{"formula": "trigonal Ga7AlSe7S", "sg": "P3m1", "case": "neutral antisite Al on the Ga sublattice (AlGa) (site 4 of 7), 48-atom cell", "xc": "HSE06+D3(BJ)", "calculated widest gap near the Fermi level [eV]": 1.730, "calculated gap between filled and empty levels [eV]": 1.730}
{"formula": "AuSn2Bi", "sg": "R3m", "case": "(11-20) surface, 6.4 Å film", "xc": "DFT-r2SCAN", "mean distance to the nearest neighbour [Å]": 2.814, "distance between the film's outermost nuclei [Å]": 4.997, "shortest distance between two atoms [Å]": 2.733}
{"formula": "cubic Pt7Cu", "sg": "Fm-3m", "measured": "a = 7.789 Å (diffraction)", "xc": "DFT-r2SCAN", "lattice constant a [Å]": 7.806}
{"formula": "monoclinic PtAgO2", "sg": "P2/m", "case": "(001)-oriented surface, 8.4 Å film", "xc": "MACE-MPA-0 (machine-learned potential)", "surface energy [J/m²]": 0.27}